Calculated properties

| Crystal | Space group | Case | Functional | Remark | Result | experiment |
|---|---|---|---|---|---|---|
| MnP-type NiSi(001) | - | 11.0 Å thick film | DFT-PBEsol | - | work function Φ 4.47 eV | NiSi (Pnma): work function 4.84 eV (approximate value) |
| AlBN2(11-20) | P3m1 | 5.7 Å thick film | PW91 | - | electron affinity 2.75 eV | - |
| InAlN2 | R-3m | - | HSE06@PBE | - | computed largest energy gap near the Fermi level 3.103 eV; computed energy of the lowest unoccupied state relative to the highest occupied state 3.103 eV | Al0.5In0.5N (alloy, wurtzite, P63mc): optical gap 2.56 eV (film, sputtered on sapphire, degenerate n-type 10^20-10^21 cm-3, Burstein-Moss shifted) |
| Mg2SnS3 | P-3m1 | (10-10) surface, 16.4 Å film | WC | doubtful: it includes the strain energy of another functional's geometry | surface energy 0.94 J m⁻² | - |
| CrO4Ta(110) | I41md | 7.0 Å thick film | DFT-PBEsol | - | surface energy 1.36 J m⁻² | - |
| ClNa | - | - | optB88-vdW | - | cell volume per atom 22.2 A^3/atom | volume 22.42 Å³/atom (295 K, diffraction) |
| PdAuSn8 | C222 | (010) surface, 5.8 Å film | DFT-PBE | - | work function Φ 4.02 eV | - |
| O2Si | C2221 | F_i× defect, 36-atom simulation cell | revPBE+D3(BJ) | - | total magnetization of the cell 1 Bohr magnetons; maximum site-projected spin moment 0.418 Bohr magnetons | - |
| LaBC | I4mm | neutral B vacancy, 24-atom cell | DFT-r2SCAN | - | mean density of states in a window of roughly ±0.4 eV centred on E_F 0.403 states/eV per atom | - |
| AlGaO3 | Cc | - | DFT-r2SCAN | - | formation energy -2.60 eV per atom | - |
| In5GaTeSe5 | - | sheet | DFT-PBEsol | - | mixing enthalpy ΔH_mix with respect to In5GaSe6 and In5GaTe6 in the same 2D structure 6.557 meV atom⁻¹ | - |
| ordered MnGa0.5Al0.5(110) | Pmmm | 8.7 Å thick film | DFT-PBE | - | ⟨d_NN⟩ 2.615 angstrom; z_max − z_min of the slab's atomic positions 6.942 angstrom; shortest interatomic distance 2.605 angstrom | - |
| F2N2SiZr | - | film with its surfaces parallel to the (010) planes, ~7 Å thick, indexed on the ordered crystal's axes, outermost F replaced by Br | DFT-PBEsol | - | IP 5.80 eV | - |
| YScN2 | C2/m | neutral N vacancy (next to 2 Sc and 4 Y), 32-atom cell, from the pure elements | DFT-PBE | - | energy of formation 3.12 eV | - |
| AlN3ScY | P3m1 | - | DFT-PBE | - | formation energy -1.46 eV per atom | - |
| ordered WS1.5Se0.5 | P2/m | two-dimensional (2D) nanosheet, 2 layers thick | rev-vdW-DF2 | - | IP 5.13 eV | - |
| ZrTa2Si6 | C222 | neutral Zr vacancy, 36-atom cell, from the pure elements | SCAN | doubtful: it includes the strain energy of another functional's geometry | energy of formation 4.26 eV | - |
| Ge2N4Sn | Pm | - | DFT-PBE | - | cell volume per atom 14.2 A^3/atom | - |
| AgAlCo | P3m1 | Li_Ag defect, substituted fraction x = 1/9 | DFT-PBEsol | - | substitutional energy -0.50 eV | - |
| ordered MoSe0.75S0.25Te | - | two-dimensional (2D) nanosheet | DFT-PBE | - | conduction-band effective mass 0.71 m_0 | - |
| ordered Sn0.5Si0.5C | P3m1 | P_Si defect (site 1 of 3), substituted fraction x = 1/9 | MACE-MPA-0 (machine-learned potential) | - | substitutional energy 1.36 eV | - |
| As2Cd2Sr | P-3m1 | - | PET-OMat-S (machine-learned potential) | - | cell volume per atom 26.5 A^3/atom | - |
| IrO2(100) | P42/mnm | 11.4 Å thick film | DFT-PBEsol | - | work function Φ 6.20 eV | - |
| Fe4Ni7Pt5 | Cmm2 | Ir_Pt defect (site 4 of 4), Ir doping level: 20% | DFT-PBEsol | - | mean density of states in a window of roughly ±0.4 eV centred on E_F 0.990 states/eV per atom; degree of spin polarisation around E_F -34.39 %; maximum site-projected spin moment 3.031 Bohr magnetons | - |
| AgCl | F-43m | - | PET-OMAD-S (machine-learned potential) | - | cell volume per atom 25.5 A^3/atom | AgCl (Fm-3m): volume 21.33 Å³/atom (diffraction) |
| CCaN2(11-20) | R-3m | 9.3 Å thick film | HSE06@PBE | - | computed direct gap E_g,dir 4.139 eV | - |
| SSeSi | P3m1 | two-dimensional (2D) nanosheet, 1 ML | r2SCAN+rVV10 | doubtful | IP 5.87 eV | - |
| ordered Hf0.5Ti0.5O2 | P21 | V_Hf× defect, 24-atom simulation cell | DFT-PBEsol | - | mean outward displacement of first-shell atoms from the defect site 0.263 angstrom; max. displacement of host atoms 0.818 angstrom | - |
| ordered In0.4Ga0.6As | C2 | - | DFT-PBEsol | without LO-TO splitting | highest phonon wavenumber at q = 0 (without LO–TO splitting) 261 cm⁻¹ | In0.4Ga0.6As (alloy, F-43m): highest zone-centre phonon 260 cm⁻¹ (far-infrared reflectivity) |
| L10 PdPt | P4/mmm | (101) surface, 9.0 Å film | PET-OMAD-S (machine-learned potential) | - | surface energy 1.61 J m⁻² | - |
| HfSTe | P-6m2 | Cl_S defect, substituted fraction x = 1/8 | PBE+D3(BJ) | - | mean density of states in a window of roughly ±0.4 eV centred on E_F 0.592 states/eV per atom | - |
| Ge2InO7Sc | C2 | - | DFT (LDA) | doubtful: it includes the strain energy of another functional's geometry | formation energy -2.39 eV per atom | - |